Calculated properties

Q: What does DFT-r2SCAN give for CrRu3Si4 [P21]?
A: The mean atomic volume is 13 Å³ per atom.

Q: What does DFT-r2SCAN give for TlBiTe2 [R-3m]?
A: The mean atomic volume is 36 Å³ per atom.

Task: estimate the r²SCAN+rVV10 result for In2S3 [P-31m].
Answer: mean atomic volume 25 Å³ per atom
In experiments on In2S3 (R-3c), the volume is 21.83 Å³/atom (diffraction).

Task: estimate the r²SCAN+U result for NiCr2ZrO6 [Pca21].
Answer: mean atomic volume 10 Å³ per atom

Q: What does DFT-r2SCAN give for TiOs3O8 [Immm]?
A: The mean atomic volume is 11 Å³ per atom.

Task: estimate the DFT-r2SCAN result for Li2Zn3P2H2 [Pmm2].
Answer: mean atomic volume 18 Å³ per atom

Q: What does r²SCAN+U give for TiW2O6 [P3m1]?
A: The mean atomic volume is 11 Å³ per atom.

Q: What does DFT-r2SCAN give for Sr3O2(SO4) [P21/c]?
A: The mean atomic volume is 16 Å³ per atom.